formula	symmetry	system	experiment	theory	remark	result
CaPd2Si2	I4/mmm	-	-	r²SCANh	-	ΔH<sub>f</sub> -0.84 eV atom⁻¹
strontium oxyorthosilicate	I4/mcm, tetragonal	-	-	DFT (r2SCAN)	-	total magnetic moment per atom 0.00 Bohr magnetons per atom
CMo<sub>27</sub>Si<sub>36</sub>	Imm2, orthorhombic	NM calculation	-	DFT (r2SCAN)	-	V/N 13.6 A^3/atom
chalcopyrite lithium aluminum ditelluride	-	-	-	the study of doping limits (r²SCAN+rVV10, against HSE06's band edges)	-	E<sub>C</sub> − E<sub>F</sub> at the n-type doping limit 0.87 eV; VBM-referenced Fermi energy at the hole-doping limit 0.29 eV
PrYMg6	R-3m	(01-18) surface	-	DFT (r2SCAN)	on (01−18), nearest to Mg	adsorption energy ΔE<sub>ads</sub> of H<sub>2</sub> dissociated into neighboring fragments, calculated with r2SCAN -1.07 eV
Cd5TeS4	I-4	-	CdS0.8Te0.2 (alloy, wurtzite, P63mc): optical gap = 2.0 eV (film, direct allowed transition, optical transmission)	hybrid DFT (HSE06)	-	calculated smallest direct band-gap energy E<sub>g</sub>,dir 1.87 eV; density 5.00 g/cm^3; formation energy with respect to competing phases 20 meV atom⁻¹
Be<sub>2</sub>MgSe<sub>3</sub>	Cmc2<sub>1</sub>, orthorhombic	-	-	r²SCAN+rVV10	-	density 3.93 g/cm^3; formation energy with respect to competing phases 39 meV atom⁻¹; cohesive energy (E<sub>coh</sub>) 4.03 eV atom⁻¹
In<sub>2</sub>PbS<sub>4</sub> (3 0 2)	Pnma, orthorhombic	-	-	r²SCAN+rVV10	-	surface formation energy 0.61 J/m^2
CaGePt (1 0 1)	Pnma, orthorhombic	-	-	RPBE	-	adsorption energy of intact O<sub>2</sub> (RPBE) -2.67 eV
Fe<sub>8</sub>TaZr<sub>3</sub>	R3m, rhombohedral	-	-	DFT (r2SCAN)	-	density 8.59 g/cm^3; formation energy with respect to competing phases 16 meV atom⁻¹; cohesive energy (E<sub>coh</sub>) 5.35 eV atom⁻¹; DOS at the Fermi level 0.62 per eV per atom
BaAl(BO3)F2	P-62c	-	optical gap = 7.52 eV (UV absorption edge)	G0W0 with the Bethe-Salpeter equation (from r²SCAN)	-	calculated E<sub>g</sub>^opt (G0W0+BSE) 8.72 eV; G0W0-BSE energy of the first direct exciton 8.79 eV; calculated E<sub>b</sub> of the optical-gap exciton 1.37 eV
Pd<sub>6</sub>TlZr (1 1 2)	P4/mmm, tetragonal	-	-	DFT (r2SCAN)	-	surface formation energy 1.49 J/m^2